Computed values

The (0001) face of TaNi<sub>3</sub> intermetallic (R-3m) (d<sub>slab</sub> = 6.4 Å) was studied in DFT (r2SCAN), where its WF equals 4.97 eV. Ge substituting for S in CuCNS (P63mc) (1 in 8) was studied in DD-r²SCANH, where its calculated largest gap near E<sub>F</sub> equals 1.455 eV and its calculated energy gap between occupied and unoccupied states equals 0.000 eV. In experiments on undoped CuCNS (P63mc), the band gap is 3.6 eV. Within hybrid DFT (HSE06), the As1 Ga3 N1 Sb1 (010) surface (Imm2) (d<sub>slab</sub> = 7.8 Å) (remark: doubtful: it includes the strain energy of another functional's geometry) is found to have a surface energy γ of 0.29 J m-2. Within DFT (LDA), a (001) film of TiNiAl<sub>2</sub> intermetallic (~12 Å thick, indexed on the ordered crystal's axes, outermost Al replaced by Ge) is found to have a WF of 4.72 eV. The (001) face of V<sub>11</sub>Mo intermetallic (Immm) (d<sub>slab</sub> = 6.3 Å) was studied in DFT (PBEsol), where its surface energy γ equals 2.82 J m-2. Sc4ZnN3 (P63/mmc) was studied in DFT (PBEsol), where its compression modulus equals 136 GPa. Within MEAM (force field), the γ′-TiCo<sub>3</sub> (311) surface (d<sub>slab</sub> = 4.3 Å) is found to have a surface energy γ of 2.63 J m-2. Pd2TeSe6 (P-31m) was studied in PET-MAD-S 1.6 (machine-learned potential), where its cell volume per atom equals 21.8 Å^3/atom.